DFT results

Within r2SCAN+D3(BJ), VW3Se8 [Pmm2] (-1.5% biaxial strain in the (010) plane) is found to have a longest distance from Se to its first shell of neighbours of 2.523 Å and a strain normal to the (010) plane of 0.609 %.

Within MS0, C2As2F12N2Te4 [P21/c] (at 2 GPa) is found to have a computed band gap of 1.64 eV.

Within PBEsol+DMFT, Co2Cu5Ni5 [C2/m] is found to have a largest lasting moment of a d shell in the paramagnet of 1.296 μB, a largest instantaneous moment of a d shell of 1.736 μB and a mass enhancement of the quasiparticles of 2.977.

Na2ThSb2 [P-3m1] (+1.5% shear strain between [1-100] and [11-20]) was studied in hybrid DFT (HSE06) (remark: doubtful: the k-points may have missed a band edge, or a crossing of bands), where its computed smallest direct gap equals 1.603 eV.

Within hybrid DFT (HSE06), Co4FeMn3 [P4/mmm] (remark: doubtful: it includes the strain energy of another functional's geometry) is found to have a formation energy of -0.02 eV per atom.

GdSn3 [P4/mmm] (-1% strain applied along the [110] axis) was studied in PBEsol+U+SOC, where its magnetic moment equals 0.00 μB per atom.

Within HISS, Au2CoInPd [P3m1] (+2% axial strain along [0001] at fixed cross-section) is found to have a magnetic moment of 0.00 μB per atom.

Within DFT (r2SCAN), Pd2Si2U [I4/mmm] (biaxially strained by +2.4% in the (001) plane) (remark: doubtful: the cell isn't fully relaxed) is found to have a magnetic moment of 0.00 μB per atom.

Within DFT-PBEsol, Co2FeAl [Fm-3m] (+2.4% biaxial strain in the (110) plane, other dimensions held) is found to have an orbital moment of the most magnetic element of 0.052 μB, an energy relative to the unstrained cell of 18.32 meV/atom and a mean in-plane stress, positive in tension of 10.60 GPa.

As2Ga4NP [P-4m2] was studied in SCAN, where its volume equals 18.8 Å³ per atom.

Be2Zn3Se5 [R3m] was studied in r2SCAN+D4, where its volume equals 20.3 Å³ per atom.

Within rev-vdW-DF2, NbS2Se4V2 [P3m1] (FM spin arrangement) (remark: doubtful) is found to have a magnetic moment of 0.23 μB per atom.

F6InMnV [P312] (-3.6% axial strain along [11-20] at fixed cross-section) was studied in evGW0@r2SCAN, where its computed band gap equals 4.52 eV.

Within hybrid DFT (HSE06), Cl2Hg7O3 [Pbcm] (biaxially strained by +1% in the (001) plane) is found to have a lattice constant a of 6.624 Å, a lattice constant b of 11.90 Å, a lattice constant c of 14.50 Å, a density of 8.850 g/cm³, a mean distance to the nearest neighbour of 2.237 Å and a shortest distance from O to its first shell of neighbours of 2.029 Å. Measurements on Cl2Hg7O3 (Pbcm) find a = 6.46, b = 11.777, c = 13.891 Å (diffraction, on the paper's own axes).

Within AM05, Al4AsNP2 [Pmm2] is found to have a volume of 17.8 Å³ per atom.

Pd3CoPtNi5 [Pm] was studied in EAM (force field), where its volume equals 12.5 Å³ per atom.

Within OFR2, AuHfZn4 [P6/mmm] (-2.4% strain applied along the [0001] axis) is found to have a computed band gap of 0.00 eV.

Al2CuTi [P4/mmm] was studied in PBEsol+DMFT, where its largest lasting moment of a d shell in the paramagnet equals 0.215 μB, its largest instantaneous moment of a d shell equals 1.637 μB and its mass enhancement of the quasiparticles equals 1.171.

Al4InP4Sb [R3m] (biaxially strained by +1% in the (0001) plane) was studied in hybrid DFT (HSE06), where its volume equals 23.4 Å³ per atom.

VW3 [Immm] was studied in DFT (r2SCAN), where its longest distance from V to its first shell of neighbours equals 2.710 Å.

Within vdW-DF3-opt2, Cu3NbSeTe3 [R3m] is found to have a hole mass (harmonic mean over directions) of 0.358 m_e.

Within DFT (LDA), Al3BiGaP3 [R3m] is found to have a bulk modulus of 75 GPa.

Within DFT (LDA), GeHf2O8Zr [P-42m] is found to have an electron effective mass of 1.55 electron masses.

Within SevenNet-l3i5 (machine-learned potential), Cl6GaRu [R-3] is found to have a volume of 21.6 Å³ per atom.

Al4GaPSb4 [R3m] was studied in DFT (r2SCAN), where its volume equals 27.5 Å³ per atom.

CdSr2MnO5 [Immm] was studied in DFT (LDA) (remark: not the ground state; doubtful: the gap is so narrow that the bands may be crossed or inverted), where its computed band gap equals 0.11 eV.

MoS2Se4Sn2 [P3m1] was studied in rev-vdW-DF2, where its formation energy equals -0.36 eV per atom.

PbRhF6 [R-3m] was studied in BEEF-vdW, where its magnetic moment equals 0.12 μB per atom.

Within MACE-MPA-0 (machine-learned potential), Co5Ir [P4/mmm] (-1.5% biaxial strain in the (001) plane) is found to have a volume of 11.5 Å³ per atom.

AsGa6NP4 [P3m1] was studied in GFN1-xTB (tight binding), where its lowest optical phonon at the zone centre (negative if imaginary) equals 39.46 cm⁻¹.

InNi4U [F-43m] (+1.5% strain applied along the [110] axis) was studied in DFT-PBEsol, where its magnetic moment equals 0.05 μB per atom.

Within DFT (r2SCAN), Ca2O4Tc [I4/mmm] is found to have a formation energy of -2.55 eV per atom.